Calculated properties

[hybrid DFT (HSE06)] tetragonal BeAu2HfTe4 (P-42m): cell volume per atom = 29.4 Å^3/atom
[DFT (r2SCAN)] orthorhombic Mn9Pt2B8 (Immm): cell volume per atom = 9.6 Å^3/atom
[DFT (r2SCAN)] orthorhombic Sc3HfCN4 (Cmmm): cell volume per atom = 13.9 Å^3/atom
[DFT (r2SCAN)] triclinic Tl3Ta24S16 (P-1): cell volume per atom = 19.8 Å^3/atom
[DFT (r2SCAN)] monoclinic MoNiP6 (C2/m): cell volume per atom = 16.5 Å^3/atom
[r2SCAN+rVV10] monoclinic YBe2B13 (C2/m): cell volume per atom = 7.9 Å^3/atom
[r2SCAN+rVV10] tetragonal Sr3CaBi12 (P4/mmm): cell volume per atom = 31.2 Å^3/atom
[DFT (r2SCAN)] hexagonal Zr2W3Si (P63/mmc): cell volume per atom = 17.7 Å^3/atom
[DFT (r2SCAN)] wurtzite AlP (P63mc): cell volume per atom = 20.6 Å^3/atom
[hybrid DFT (HSE06)] orthorhombic La2WO6 (P212121): cell volume per atom = 14.8 Å^3/atom [measured: La2WO6 (Pmn21): volume = 15.04 Å³/atom (298 K, diffraction)]
[r2SCAN+rVV10] monoclinic Hf2TiSnO8 (P2): cell volume per atom = 11.5 Å^3/atom
[r2SCAN0] triclinic Ba24AuZr5O36 (P-1): cell volume per atom = 18.1 Å^3/atom